Simulation summary

We ran DFT (PBEsol) on InGaP2 in P3m1 (+1.8% shear strain between [1-100] and [11-20]) (remark: without LO-TO splitting) and found that its highest Γ-point phonon frequency is 353 cm-1. As measured, unstrained InGaP2 (alloy, F-43m) has a highest zone-centre phonon of 372 cm⁻¹ (infrared transmission).
When CoPd2Pt in Cm, monoclinic is calculated with EAM (force field) (remark: without LO-TO splitting), the highest Γ-point phonon frequency is 238 cm-1.
We ran DFT (PBE) on wurtzite copper(I) hydride (remark: without LO-TO splitting) and found that its highest Γ-point phonon frequency is 1133 cm-1.
We ran PET-MAD-S 1.6+D3(BJ) (machine-learned potential) on Sb2Te3 (antimony tritelluride) in R-3m, rhombohedral ((0001) in-plane biaxial strain of +2%, no out-of-plane cell relaxation) (remark: without LO-TO splitting) and found that its highest Γ-point phonon frequency is 173 cm-1. In the lab, unstrained Sb2Te3 (rhombohedral, R-3m) shows a highest zone-centre phonon of 165 cm⁻¹ (Raman spectroscopy).